| Formula | Symmetry | System | Method | Result | experiment |
|---|---|---|---|---|---|
| TlIn2Ga2O6(AsO4) | P-1 | - | HSE06 hybrid DFT | calculated minimum direct energy gap 2.86 eV; calculated energy gap including spin-orbit interaction 2.86 eV | - |
| Zr2ON2 | Fddd | spin-paired calculation | r2SCAN meta-GGA | calculated minimum direct energy gap 1.71 eV | - |
| AgLaTe2 | P2_1/c | - | HSE06 hybrid DFT | calculated minimum direct energy gap 1.27 eV; calculated energy gap including spin-orbit interaction 1.04 eV | - |
| Ca4Ga7AlO16 | P21 | - | HSE06 hybrid DFT | calculated minimum direct energy gap 5.02 eV; calculated energy gap including spin-orbit interaction 5.01 eV | - |
| Bi4Ge3O12 | I-43d | - | HSE06 hybrid DFT | calculated minimum direct energy gap 5.01 eV | band gap = 4.1 eV (eulytite, 298 K, approximate value) |
| SrLaAlTiO6 | R3 | - | r2SCAN meta-GGA | calculated minimum direct energy gap 3.43 eV | - |
| SrCu2SiS4 | P3121 | - | HSE06 hybrid DFT | calculated minimum direct energy gap 3.29 eV; calculated energy gap including spin-orbit interaction 3.28 eV | band gap = 3.04 eV (powder, 295 K, diffuse reflectance) |
| Nb2Ba2O7 | Pnma | - | HSE06 hybrid DFT | calculated minimum direct energy gap 4.10 eV | - |
| InTlSe2 | R-3m | - | r²SCAN+rVV10 | calculated minimum direct energy gap 0.88 eV | InTlSe2 (TlSe type, I4/mcm): smallest direct gap = 1.36 eV (single crystal, forbidden direct transition fit, optical absorption) |
| HfLiCsTe3 | Cmcm | - | HSE06 hybrid DFT | calculated minimum direct energy gap 0.93 eV; calculated energy gap including spin-orbit interaction 0.67 eV | - |
| Al3In3SiS8 | P222 | spin-paired calculation | r²SCAN+rVV10 | calculated minimum direct energy gap 0.97 eV | - |
| NiGeO6H6 | P2_1 | - | r²SCANh | calculated minimum direct energy gap 5.15 eV; calculated energy gap including spin-orbit interaction 5.09 eV; calculated density 3.88 g cm⁻³; energy above the convex hull of competing phases -12 meV per atom | - |
| Ca2Sr3As2Te2 | R-3m | - | HSE06 hybrid DFT | calculated minimum direct energy gap 2.65 eV; calculated energy gap including spin-orbit interaction 2.13 eV | - |
| BeMgTe2 | I-42d | - | HSE06 hybrid DFT | calculated minimum direct energy gap 2.86 eV; calculated density 4.35 g cm⁻³; energy above the convex hull of competing phases 39 meV per atom | - |
| KBa2AsO | Pnma | - | HSE06 hybrid DFT | calculated minimum direct energy gap 1.38 eV; calculated energy gap including spin-orbit interaction 1.32 eV | - |
| Ga18PdLa6Ca5O6S36 | P1 | - | HSE06 hybrid DFT | calculated minimum direct energy gap 2.46 eV; calculated energy gap including spin-orbit interaction 2.45 eV; calculated density 3.82 g cm⁻³; energy above the convex hull of competing phases 12 meV per atom | - |
| Ca2Ge3O8 | R-3c | - | HSE06 hybrid DFT | calculated minimum direct energy gap 3.20 eV | - |
| BiGdO3 | R-3 | - | HSE06 hybrid DFT | calculated minimum direct energy gap 3.89 eV | BiGdO3 (fluorite-type cubic, Fm-3m): band gap = 2.25 eV (powder, UV-Vis diffuse reflectance) |
| inverse perovskite Ba3GeO | Pnma | - | HSE06 hybrid DFT | calculated minimum direct energy gap 0.64 eV | optical gap = 0.58 eV (at an unstated temperature, by diffuse reflectance, on a polycrystal) |
| Al3HS4 | C2 | - | HSE06 hybrid DFT | calculated minimum direct energy gap 3.42 eV | - |
| Aurivillius-phase W2Bi2O9 | Pbcn | - | HSE06 hybrid DFT | calculated minimum direct energy gap 3.63 eV; calculated energy gap including spin-orbit interaction 3.50 eV | W2Bi2O9 (aurivillius-like): band gap = 3.0 eV |
| Mg4CaO5 | C2/m | - | HSE06 hybrid DFT | calculated minimum direct energy gap 6.08 eV | - |
| Ca9As2Se6 | P-31m | - | HSE06 hybrid DFT | calculated minimum direct energy gap 1.78 eV; calculated energy gap including spin-orbit interaction 1.31 eV | - |
| Al4As2S3 | Cmc2_1 | - | HSE06 hybrid DFT | calculated minimum direct energy gap 3.80 eV; calculated energy gap including spin-orbit interaction 3.53 eV | - |
| Sr3Ca3Pb8S14 | Pm | - | HSE06 hybrid DFT | calculated minimum direct energy gap 2.44 eV | - |
| BeSiAs2 | Pmc2_1 | - | HSE06 hybrid DFT | calculated minimum direct energy gap 1.54 eV; calculated density 4.12 g cm⁻³ | - |
| MgBaSe2 | Pnma | - | HSE06 hybrid DFT | calculated minimum direct energy gap 2.99 eV; calculated energy gap including spin-orbit interaction 2.91 eV | - |
| TiSrBaO4 | Pnma | - | HSE06 hybrid DFT | calculated minimum direct energy gap 3.59 eV; calculated energy gap including spin-orbit interaction 3.46 eV | - |
| layered hexagonal MoMgN2 | - | - | HSE06 hybrid DFT | calculated minimum direct energy gap 2.44 eV; calculated energy gap including spin-orbit interaction 1.21 eV; calculated density 6.48 g cm⁻³; energy above the convex hull of competing phases -234 meV per atom | - |
| Rb4Sc3Sb3Se8 | P-3m1 | - | HSE06 hybrid DFT | calculated minimum direct energy gap 0.94 eV | - |
| Nb18Li17CsO36 | P-3m1 | - | HSE06 hybrid DFT | calculated minimum direct energy gap 1.26 eV | - |
| Sr4TiN4 | P-43m | - | HSEsol | calculated minimum direct energy gap 2.43 eV; calculated energy gap including spin-orbit interaction 2.20 eV; calculated density 4.87 g cm⁻³; energy above the convex hull of competing phases 342 meV per atom | - |